Calculations on a (112̄0)-cut slab of HgSnBi₂ (~9 Å thick ({110} of the parent cubic lattice), outermost Hg replaced by Mg) with HISS yield a computed energy gap of 0.00 eV.
Calculations on hexagonal ScCo₆Ge₆ (101̄1) [P6/mmm, No. 191] (11.3 Å thick film) with DFT-HSE06 yield a computed energy gap of 0.00 eV.
Calculations on tetragonal Mn₂AlSi (110) [P4/mmm, No. 123] (8.1 Å thick film) with DFT-HSE06 yield a computed energy gap of 0.00 eV.
With WC, we obtain for monoclinic TiMo₂NbC₄ [C2/m, No. 12] a computed energy gap of 0.00 eV.
With DFT-HSE06, we obtain for the (110) surface of ScHfIrCu [F-43m] (11.4 Å film) a computed energy gap of 0.00 eV.
With BEEF-vdW, we obtain for orthorhombic La₃PdGe₃ (100) [Imm2, No. 44] (10.6 Å thick film) a computed energy gap of 0.00 eV.
Calculations on hexagonal La₃FeGa₃Ge₂ [P6̄2m, No. 189] with N12 yield a computed energy gap of 0.00 eV.
With DFT-HSE06, we obtain for monoclinic Ga₃PAs₂ [C2/m, No. 12] a computed energy gap of 0.00 eV.
With SCAN+rVV10, we obtain for tetragonal BaAuNiSn₂ (100) [P4/nmm, No. 129] (7.0 Å thick film) a computed energy gap of 0.00 eV.
Calculations on the (100) surface of TiV3 [P4/nmm] (8.9 Å film) with DFT-HSE06 yield a computed energy gap of 0.00 eV.
With DFT-HSE06, we obtain for monoclinic CaAgGe₂ (010) [P2₁/m, No. 11] (6.4 Å thick film) a computed energy gap of 0.00 eV.
With SCAN, we obtain for monoclinic V₃Se₂S₂ [Cm, No. 8] (remark: doubtful) a computed energy gap of 0.00 eV.
Calculations on tetragonal Ta₂WMo₃N₄ [P4mm, No. 99] with DFT-PBEsol yield a computed energy gap of 0.00 eV.
With rev-vdW-DF2, we obtain for Ti3CuAl2 [P2/m] a computed energy gap of 0.00 eV.
With DFT-HSE06, we obtain for monoclinic In₅As₃Sb₂ (100) [C2/m, No. 12] (9.3 Å thick film) a computed energy gap of 0.00 eV. Measurements on InAs0.6Sb0.4 (random alloy without CuPt ordering, F-43m) find a band gap of 0.12 eV (film, 13 K, photoluminescence).
Calculations on the (100) surface of Fe3Al4 [I4/mmm] (4.5 Å film) with HISS yield a computed energy gap of 0.00 eV.